Simulation summary

Q: What does PBEsol give for TiPt2NiSi4 [Pm]?
A: The density of states within about 0.2 eV of the Fermi level is 0.582 states/eV per atom.

Q: What does r2SCAN give for a 2D form of TaNbS2Se2?
A: The density of states within about 0.2 eV of the Fermi level is 0.474 states/eV per atom.

Q: What does PBEsol give for Ba2CoMoO6 [Fm-3m] (-1% biaxial strain in the (001) plane)?
A: The density of states within about 0.2 eV of the Fermi level is 0.416 states/eV per atom, the spin polarisation near the Fermi level is -99.59 %, the largest spin moment on one atom is 2.560 μB, the energy relative to the unstrained cell is 1.835 meV/atom and the mean in-plane stress, positive in tension is -2.151 GPa.
Experiment gives unstrained Ba2CoMoO6 (Fm-3m) an ordered moment of 2 μB (for Co, 4 K, neutron diffraction).

Task: estimate the TPSS result for Cd2SSe [R-3m] (remark: doubtful).
Answer: density of states within about 0.2 eV of the Fermi level 0.059 states/eV per atom

Task: estimate the PBE result for NiAl [P213] (on the lattice of PtAl).
Answer: density of states within about 0.2 eV of the Fermi level 0.378 states/eV per atom

Q: What does BLYP give for NaAs [F-43m]?
A: The density of states within about 0.2 eV of the Fermi level is 2.444 states/eV per atom, the mean Fermi velocity is 2.215 10⁵ m/s and the energy relative to the P212121 structure is 944.3 meV/atom.

Q: What does SCAN give for MoPbS4 [Cmmm]?
A: The density of states within about 0.2 eV of the Fermi level is 0.426 states/eV per atom.

Q: What does LAK give for La3ScGe3 [P-6m2] (remark: doubtful)?
A: The density of states within about 0.2 eV of the Fermi level is 0.197 states/eV per atom.

Task: estimate the PBE result for Pd.
Answer: density of states within about 0.2 eV of the Fermi level 2.235 states/eV per atom, mean Fermi velocity 2.741 10⁵ m/s, shear modulus (Hill average) 42.69 GPa, Young's modulus (Hill average) 118.0 GPa, elastic constant C11 199.4 GPa and elastic constant C12 152.0 GPa
In experiments on it, the shear modulus is 43 GPa (polycrystal, coarse-grained, fully dense), the Young's modulus is 121 GPa, the C11 is 222.13 GPa (single crystal, 293 K, ultrasonic) and the C12 is 176.04 GPa (single crystal, 300 K).

Q: What does LDA give for TiAgAl2 [P4/mmm] (at 6 GPa)?
A: The density of states within about 0.2 eV of the Fermi level is 0.462 states/eV per atom and the mean Fermi velocity is 4.713 10⁵ m/s.

Q: What does PBEsol give for GdN [Fm-3m] (at 8 GPa)?
A: The density of states within about 0.2 eV of the Fermi level is 0.074 states/eV per atom, the spin polarisation near the Fermi level is 55.49 % and the largest spin moment on one atom is 6.808 μB.
In the lab, GdN (Fm-3m) shows an ordered moment of 7 μB (film, 79.4 nm, for Gd, SQUID saturation magnetisation).

Q: What does PBE give for a 2D form of CoRhS2Br2?
A: The density of states within about 0.2 eV of the Fermi level is 0.224 states/eV per atom.

Q: What does PBE give for Ga4Sb3P [P-43m] (remark: doubtful)?
A: The density of states within about 0.2 eV of the Fermi level is 0.014 states/eV per atom.

Q: What does PBE give for TiPdZn2 [Fm-3m] (+2.4% uniaxial strain along [110])?
A: The density of states within about 0.2 eV of the Fermi level is 0.534 states/eV per atom, the mean Fermi velocity is 3.058 10⁵ m/s, the energy relative to the unstrained cell is 2.584 meV/atom and the uniaxial stress, positive in tension is 2.467 GPa.

Task: estimate the TPSS result for RuIr2 [P-3m1].
Answer: density of states within about 0.2 eV of the Fermi level 0.908 states/eV per atom and mean Fermi velocity 6.367 10⁵ m/s

Task: estimate the PBE result for Ti2SiGe [Pmmm] (+2.4% biaxial strain in the (100) plane, other dimensions held).
Answer: density of states within about 0.2 eV of the Fermi level 0.652 states/eV per atom, energy relative to the unstrained cell 14.09 meV/atom and mean in-plane stress, positive in tension 5.718 GPa

Q: What does r2SCAN give for TaWMoN3 [R3]?
A: The density of states within about 0.2 eV of the Fermi level is 0.478 states/eV per atom.

Q: What does PBE give for LaMoN3 [P4mm]?
A: The density of states within about 0.2 eV of the Fermi level is 0.097 states/eV per atom.

Q: What does PBEsol give for CoNi2Cu [P4mm] (-3% biaxial strain in the (001) plane)?
A: The density of states within about 0.2 eV of the Fermi level is 1.132 states/eV per atom, the mean Fermi velocity is 2.615 10⁵ m/s, the spin polarisation near the Fermi level is -64.85 % and the largest spin moment on one atom is 1.773 μB.

Task: estimate the PBE result for rutile-type WO2.
Answer: density of states within about 0.2 eV of the Fermi level 0.244 states/eV per atom

Task: estimate the RPBE result for Fe3Ge [Fm-3m].
Answer: density of states within about 0.2 eV of the Fermi level 0.848 states/eV per atom, mean Fermi velocity 3.369 10⁵ m/s, spin polarisation near the Fermi level -28.94 % and largest spin moment on one atom 2.550 μB
Experimentally, Fe3Ge (Pm-3m) has an ordered moment of 2.2 μB (for Fe, by magnetisation measurements).

Q: What does MS2 give for ZrWGe [Ima2]?
A: The density of states within about 0.2 eV of the Fermi level is 0.523 states/eV per atom.

Task: estimate the PBE result for CuSbSe2 [R3m].
Answer: density of states within about 0.2 eV of the Fermi level 0.394 states/eV per atom and mean Fermi velocity 3.312 10⁵ m/s

Task: estimate the LDA result for B2 CoAl [Pm-3m] (at 6 GPa).
Answer: density of states within about 0.2 eV of the Fermi level 0.387 states/eV per atom and mean Fermi velocity 3.079 10⁵ m/s